First-principles data

We ran PBE on CeGa2O6Pb (space group #155) (-2.25% uniaxial strain along [0001]) and found that its unit-cell parameter a is 5.611 Å, its c-axis lattice parameter is 13.16 Å, its crystallographic density D_x is 8.093 g/cc, its average nearest-neighbor distance ⟨d_NN⟩ is 2.072 Å, its min. Ga–1NN distance is 1.979 Å and its maximum distance from Ga to its first-shell neighbors is 2.045 Å.
We ran PBE on NbO5Ta (space group #25) (+1% uniaxial strain along [001]) and found that its calculated minimum direct band gap is 2.240 eV.
We ran rSCAN on SiZr (space group #65) (started as Cmmm) and found that its density of states within about 0.4 eV of the Fermi energy is 0.463 states/eV per atom.
We ran LDA on BiLiO3 (space group #167) (remark: doubtful: it includes the strain energy of another functional's geometry) and found that its formation energy is -1.5 eV per atom.
We ran LDA on MgCdZn4S6 (space group R3m) and found that its unit-cell parameter a is 3.827 Å, its c-axis lattice parameter is 56.84 Å, its crystallographic density D_x is 4.082 g/cc and its average nearest-neighbor distance ⟨d_NN⟩ is 2.320 Å.
We ran PET-MAD-S 1.6 (machine-learned potential) on AlGa3In4N8 (space group #81) and found that its lowest ω_opt(Γ) (< 0 if imaginary) is 105.3 1/cm.
When Pb2HfTiO6 (space group I4mm) (+2% biaxial strain in the (100) plane, other dimensions held) is calculated with RPBE (remark: doubtful), the effective mass of electrons is 0.69 m_e.
We ran PBE0@PBE on Al2Ga2SiO8 (space group C2/m) and found that its calculated minimum direct band gap is 6.107 eV.
We ran PBE+U on Li2O8V3Zn (space group #159) and found that its net magnetic moment μ is 0.2 Bohr magnetons per atom.
When F2Pb (space group #225) (-1.2% biaxial strain in the (001) plane) is calculated with PET-OMAD-S (machine-learned potential), the volume is 17 Å³/atom. In experiments on unstrained F2Pb (Fm-3m), the volume is 17.38 Å³/atom (diffraction).
When AuCdSn2 (space group #187) is calculated with PBE, the formation energy is -0.1 eV per atom.
We ran PBE on a sheet of In2SeS (+1% biaxial strain in its plane) (remark: doubtful) and found that its CBM depth below vacuum is 4.6 eV.
We ran PBEsol on rock-salt AlP and found that its crystallographic density D_x is 3.015 g/cc, its average nearest-neighbor distance ⟨d_NN⟩ is 2.518 Å, its unit-cell parameter a is 5.036 Å and its shortest interatomic distance involving Al is 2.518 Å. In experiments on AlP (cubic, F-43m), the density is 2.4 g/cm³ (300 K).
We ran r2SCAN+rVV10 on MgPbS2 (space group #187) and found that its calculated band gap is 0.0 eV.
When AlAs2In (space group #156) (+2.4% uniaxial strain along [0001]) is calculated with PBEsol, the average Poisson strain is -0.492 %.
When GeSi9 (space group #44) is calculated with PBE0@PBE, the calculated minimum direct band gap is 1.974 eV.